Calculated properties

PBEsol0 predicts that Hg4BeSeTe4 [R3m] has a calculated Eg^dir of 0.635 eV. HSE06@PBE predicts that Be2C [Fm-3m] (ε_[111] = -0.75%, uniaxial) has a calculated Eg^dir of 5.024 eV. DFT-HSE06 predicts that YSc4AlN6 [Cm] has a calculated Eg^dir of 1.253 eV. DFT-PBEsol predicts that ZrHfSr2O6 [P4/mmm] has a calculated Eg^dir of 3.711 eV. B3LYP gives In3AlSc2Y2N8 [P2] (ε_[001] = -1.5%, uniaxial) a calculated Eg^dir of 2.489 eV. HSE06@PBE predicts that beta-Si3N4 (ε_[0001] = +0.75%, uniaxial) has a calculated Eg^dir of 5.921 eV. As measured, unstrained Si3N4 (cubic spinel, Fd-3m) has a band gap of 4.8 eV (powder, soft X-ray absorption and emission spectroscopy). rev-vdW-DF2 predicts that SnPbSr2O6 [C2/m] (+1.5% isotropic strain within the (001) plane) has a calculated Eg^dir of 0.886 eV. HSEsol gives TiSn2S2Se4 [P3m1] (-2% uniaxial strain along [11-20]) (remark: doubtful: the step to a band edge, which was taken from another method's bands, may not hold here) a calculated Eg^dir of 0.652 eV. GW (G0W0@PBE) gives MoSSe [P-3m1] (remark: doubtful) a calculated Eg^dir of 2.015 eV. GW (G0W0@PBE) predicts that tetragonal PbTiO3 [P4mm] has a calculated Eg^dir of 4.367 eV. DFT-PBE predicts that GeTi2O6 [C222] has a calculated Eg^dir of 3.692 eV. DFT-HSE06 predicts that InN has a calculated Eg^dir of 0.570 eV. Experiment gives InN (P63mc) a band gap of 0.69 eV (wurtzite, 0 K). PBE0@PBE gives ZnMgSe2 [P3m1] ((0001) biaxial strain, ε∥ = +1.6%, ε⊥ = 0) a calculated Eg^dir of 3.233 eV. DFT-r2SCAN gives Ba2STe [R-3m] (+0.75% isotropic strain within the (0001) plane) a calculated Eg^dir of 2.329 eV. GW (G0W0@PBE) predicts that BaSrF4 [P4/mmm] has a calculated Eg^dir of 9.796 eV. revPBE+D3(BJ)-ATM predicts that Ta3VO10 [Pm] has a calculated Eg^dir of 1.659 eV.